DFT results

NiAs-type cobalt monoselenide (P63/mmc) / DFT (r2SCAN) / maximum local magnetic moment 1.54 Bohr magnetons / Js 0.53 T / absolute spin polarisation at the Fermi level 6 % / magnetic energy difference ΔE = E_other − EFM (lowest-energy other order) 12.7 meV per magnetic atom
CuGeTeO6 (Pc) / DFT (r2SCAN) / ρ_calc 6.43 g/cc / energy relative to competing phases 27 meV atom⁻¹ / cohesive energy 4.20 eV/atom
FeCo2O3F (C2/m) / r²SCAN+U+rVV10 / mean atomic volume 10.9 Å3/atom
SnFeCa (P4/nmm) / DFT (r2SCAN) / maximum local magnetic moment 3.02 Bohr magnetons / Js 0.00 T / absolute spin polarisation at the Fermi level 0.0 % / magnetic energy difference ΔE = E_other − EFM (lowest-energy other order) -194 meV per magnetic atom
elemental selenium (Pm-3m) / r²SCAN+D3 / formation energy 0.22 eV/atom [experimental value: Se (amorphous, vitreous): formation enthalpy 5 kJ/mol (298 K)]
TiCu2Cs2Se4 (P42/mcm) / hybrid DFT (HSE06) / theoretical band gap Eg 2.23 eV
NbLi2O2F (P63/mmc) / r²SCAN, Reuss's bound at 300 K / Reuss bulk modulus KR at 300 K (r2SCAN) 119 GPa
Cd3Sc (P63/mmc) / DFT (r2SCAN) / formation energy -0.24 eV/atom
GaV5B2 (I4/mcm) / DFT (r2SCAN) / mean atomic volume 11.4 Å3/atom
Re7B3 (P63mc) / DFT (PBE) / ρ_calc 18.33 g/cc / energy relative to competing phases 12 meV atom⁻¹ / cohesive energy 7.58 eV/atom / Fermi-level density of states 0.51 per eV per atom [experimental value: density 18.629 g/cm³ (X-ray)]
bismuth tellurium bromide (P3m1) / r²SCAN+D4 / ρ_calc 6.48 g/cc / energy relative to competing phases -38 meV atom⁻¹ [experimental value: density 6.65 g/cm³ (experimental density)]
Fe2LaNaO6 (Fm-3m) / DFT (r2SCAN) / mean atomic volume 10.8 Å3/atom
LiWO2 (F-43m) / DFT (r2SCAN) / ρ_calc 10.08 g/cc / energy relative to competing phases 231 meV atom⁻¹ / cohesive energy 5.70 eV/atom
AlVTiB6 (R3m) / DFT (PBE) / formation energy -0.62 eV/atom
tetragonal AuCsI3 perovskite / r²SCAN+rVV10 / mean atomic volume 40.5 Å3/atom [experimental value: volume 41.49 Å³/atom (297 K, diffraction)]
kieserite (MgSO4·H2O) / DD-r²SCANH / theoretical band gap Eg 10.53 eV